Formula	Space group	Case	Theory	Remark	Result	experiment
LiMg2Mn3O8	R3m	-	PBE+U	-	highest spin magnetic moment among all atomic sites 3.510 μ_B	-
Cd2HgF6	Immm, No. 71	-	PBEsol	-	mean atomic volume 13 Å3/atom	-
Li3SeS2	P4/mmm, No. 123	5 GPa	revPBE+D3(BJ)	-	N(E) within ~0.2 eV of EF 0.279 states/eV per atom	-
anatase TiO2	I41/amd, No. 141	-	MACE-MPA-0 (machine-learned potential)	-	mean atomic volume 12 Å3/atom	volume 11.35 Å³/atom (298 K, diffraction)
HfNbSi4	F222, No. 22	-	PET-OMAD-S (machine-learned potential)	-	mean atomic volume 15 Å3/atom	-
In8TeSSe6	Cm	-0.8% biaxial strain in the (100) plane	r2SCAN	-	me* 0.13 m₀	-
CsBiF4	R-3m, No. 166	-	HSE06@PBE	-	computed VBM–CBM gap 6.1 eV	-
Ni3In3Sb2	Pmm2, No. 25	-	PBEsol	doubtful: it includes the strain energy of another functional's geometry	heat of formation 0.1 eV per atom	-
α-cristobalite SiO2	P41212	-1.2% biaxial strain in the (001) plane	PBEsol+D3(BJ)	-	computed Eg (direct) 5.554 eV	unstrained SiO2 (P42/mnm): optical gap 8.75 eV (single crystal, 290 K, optical absorption threshold)
AgCuAu2Sn2	Cmcm, No. 63	(001) plane strained biaxially by +2.4%	RPBE	doubtful	ΔE vs. the undeformed cell 5.664 meV per atom	-
HfTiS4	P-4m2, No. 115	-	PBE	-	a-axis lattice constant 4.302 Å; cell parameter along the c axis 6.294 Å; crystallographic density Dx 5.055 g/cm^3; mean nearest-neighbour (NN) spacing 2.477 Å	-
GeSi5N8	I-4, No. 82	-	HSE06@PBE	-	computed Eg (direct) 5.216 eV	-
GaInO3	Cm	-	LDA	-	mean atomic volume 12 Å3/atom	GaInO3 (P63/mmc): volume 11.42 Å³/atom (diffraction)
ZrCoAs	P4/nmm, No. 129	-	r2SCAN	-	mean atomic volume 18 Å3/atom	-
MnCl2	C2/m, No. 12	(001) plane strained biaxially by +2.4%	rev-vdW-DF2	-	magnetization M 0.0 μB per atom	-
Pb3ZrPtO7	I4mm, No. 107	-	PBE	doubtful: it includes the strain energy of another functional's geometry	heat of formation -1.4 eV per atom	-
ThCr2Si2-type BaPd2As2	I4/mmm, No. 139	(001) plane strained biaxially by +2.4%	PBEsol	-	a-axis lattice constant 4.561 Å; cell parameter along the c axis 10.18 Å; crystallographic density Dx 7.846 g/cm^3; mean nearest-neighbour (NN) spacing 2.745 Å; minimum distance from As to its nearest neighbors 2.578 Å; relative change in the (001) interplanar spacing -2.679 %	unstrained BaPd2As2 (high-temperature form, ThCr2Si2 type, I4/mmm): a = 4.486, c = 10.315 Å
Pb2ZrRuO6	Fm-3m, No. 225	-	WC	-	magnetization M 0.2 μB per atom	-
Mg2SnGeO6	R3, No. 146	(0001) plane strained biaxially by +1%	PBE	-	relative change in the (0001) interplanar spacing -0.589 %	-
HfSiO4	Cmmm, No. 65	(001) plane strained biaxially by +1.2%	PET-MAD-S 1.6 (machine-learned potential)	without LO-TO splitting	highest Γ-point phonon frequency 851 cm-1	unstrained HfSiO4 (I41/amd): highest zone-centre phonon 1018 cm⁻¹ (Raman spectroscopy)
alpha-Ti	-	-	EAM (force field)	-	elastic modulus C44 36.39 GPa	C44 46.7 GPa (hexagonal, single crystal, 293 K)
HfWO5	Pmn21	-	PET-OMAD-S (machine-learned potential)	-	mean atomic volume 14 Å3/atom	-
Ba2ZrTiO6	Fm-3m, No. 225	-	LDA	-	lowest optical-branch frequency at the BZ center (negative for an imaginary mode) 108.1 cm-1; average ε∞ 5.674; zero-frequency electronic refractive index (directional average) 2.382; double refraction (ne − no) 0.000	-
WSe2	-	sheet, +2% biaxial strain in its plane	HSE06@PBE	-	EA 3.5 eV	-